Computed values

crystal & space group & case & measured & functional & remark & result \\
\hline
Zr$_2$HfN$_3$ & P-3m1 & - & - & MACE-MPA-0 (machine-learned potential) & - & frequency of the lowest Γ-point optical mode (negative values denote imaginary frequencies) 94.72 1/cm \\
In$_4$N$_3$Cl$_3$ & Cm & (001) biaxial strain, ε = +1% & - & HSE06@PBE & doubtful: the step to a band edge, which was taken from another method's bands, may not hold here & calculated energy gap 0.40 eV \\
argutite (GeO$_2$) & - & - & highest zone-centre phonon = 873 cm⁻¹ (rutile-type, 300 K, micro-Raman spectroscopy) & DFT (PBEsol) & without LO-TO splitting & ω$_{max}$(Γ) 818 1/cm \\
EuFe$_2$Pt$_4$Ga$_6$ & Immm & - & - & PBE+U & - & lattice parameter a 5.513 Å; unit-cell parameter b 8.556 Å; cell parameter along the c axis 9.054 Å \\
RbNb$_2$O$_5$ & Cmmm & - & - & WC & - & mean density of states in a window of roughly ±0.4 eV centred on E$_F$ 0.207 states/eV per atom \\
B1 InAs & - & - & InAs (F-43m): volume = 27.79 Å³/atom (diffraction) & GFN1-xTB (tight binding) & - & atomic volume 19.5 A^3/atom \\
Ti$_2$N$_2$O & Cmc2$_1$ & - & - & DFT (PBEsol) & doubtful & orientationally averaged effective hole mass (harmonic average) 1.781 m0 \\
Sr2SnTiO6 & Pmm2 & - & - & DFT (r2SCAN) & - & E$_{form}$ -2.98 eV/atom \\
BiTeCl & - & 2D sheet & - & DFT (PBEsol) & - & EA 4.26 eV \\
AlW$_6$ & Fmmm & - & - & DFT (r2SCAN) & - & mean density of states in a window of roughly ±0.2 eV centred on E$_F$ 0.438 states/eV per atom \\
Cu$_2$CdO$_4$ & I4$_1$/a & - & - & SevenNet-0 (machine-learned potential) & - & E$_{form}$ -0.71 eV/atom \\
Pd$_2$Ni$_2$GeSi$_3$ & Pm & (010) biaxial strain, ε = +0.75% & - & MACE-MPA-0 (machine-learned potential) & - & atomic volume 13.9 A^3/atom \\
FeRh$_6$B$_3$ & Cm & - & - & DFT (PBE) & - & lattice parameter a 12.96 Å; unit-cell parameter b 7.502 Å; cell parameter along the c axis 4.755 Å; lattice parameter β (conventional cell) 90.20 deg \\
high-temperature clinoenstatite (MgSiO$_3$) & C2/c & (010) biaxial strain, ε = -1% & unstrained MgSiO3 (enstatite, Pbca): band gap = 8.8 eV (300 K, normal-incidence specular reflectance) & HSE06@PBE & - & calculated energy gap 6.47 eV \\
LaYLu$_2$O$_6$ & Pm & ε_[100] = -2%, uniaxial & - & revPBE & doubtful & orientationally averaged effective hole mass (harmonic average) 1.152 m0 \\
Sc$_4$InN$_5$ & Immm & (010) biaxial strain, ε = -1.6% & - & DFT (PBE) & - & d$_{max}$ from Sc to its first coordination shell 2.300 Å; strain perpendicular to the (010) plane 1.126 % \\
GeSi6C & Pm & +0.8% uniaxial strain along [010] & - & DFT (PBEsol) & - & lattice parameter a 6.049 Å; unit-cell parameter b 3.653 Å; cell parameter along the c axis 6.367 Å; density 2.989 g/cc; average nearest-neighbor distance ⟨d$_{NN}$⟩ 2.148 Å; min. C–1NN distance 1.933 Å \\
CdSnO$_2$ & P4mm & - & - & optB86b-vdW & doubtful: it includes the strain energy of another functional's geometry & E$_{form}$ -1.07 eV/atom \\
Al$_2$NP & P3m1 & - & - & DFT (PBEsol) & doubtful & Voigt–Reuss–Hill shear modulus 38.85 GPa; Hill Young's modulus E$_H$ 104.9 GPa; C$_{11}$ 153.5 GPa; C$_{12}$ 109.5 GPa; C$_{13}$ 72.65 GPa; C$_{33}$ 240.2 GPa \\
La$_2$Au$_4$GaSb & R-3m & (10-10) biaxial strain, ε = -2.4% & - & DFT (PBEsol) & - & atomic volume 22.1 A^3/atom \\
rock-salt NbC & Fm-3m & - & shear modulus = 182 GPa, Young's modulus = 580 GPa, C11 = 620 GPa (rock salt, single crystal), C12 = 200 GPa (rock salt, single crystal) & DFT (PBEsol) & - & mean density of states in a window of roughly ±0.2 eV centred on E$_F$ 0.360 states/eV per atom; average v$_F$ 8.209 10⁵ m/s; Voigt–Reuss–Hill shear modulus 217.5 GPa; Hill Young's modulus E$_H$ 533.0 GPa; C$_{11}$ 726.2 GPa; C$_{12}$ 121.8 GPa \\
KLaHfO$_4$ & P4/nmm & keeping the KLaTiO$_4$ lattice & - & mBJ & - & m$_e$* 2.23 m0 \\
In2Al2S5O & C2 & -1% uniaxial strain along [100] & - & DFT (r2SCAN) & - & atomic volume 17.9 A^3/atom \\
AlBN$_2$ & P3m1 & - & - & vdW-DF & - & orientationally averaged effective hole mass (harmonic average) 0.804 m0 \\